When NbSbO4 (Pna21) is measured, the band gap is 3.1 eV (powder). stibiocolumbite (NbSbO4) was studied in PBE, where its computed band gap equals 2.60 eV.
Measurements on Nb2CAs (P63/mmc) find a bulk modulus of 224 GPa (MAX phase). Within optB88-vdW, Nb2CAs MAX phase is found to have a bulk modulus of 205 GPa.
monoclinic NaB3O5 [P2_1/c, monoclinic] was studied in PBEsol, where its lattice constant a equals 9.032 Å, its lattice constant b equals 11.081 Å, its lattice constant c equals 12.128 Å and its cell angle β equals 90.57 degrees.
As measured, KCN (Pmmn) has a = 4.187 Å (45 K, time-of-flight neutron powder diffraction, on the paper's own axes). Within revPBE, orthorhombic KCN [Pmmn, orthorhombic] is found to have a lattice constant a of 4.383 Å, a lattice constant b of 6.464 Å and a lattice constant c of 5.433 Å.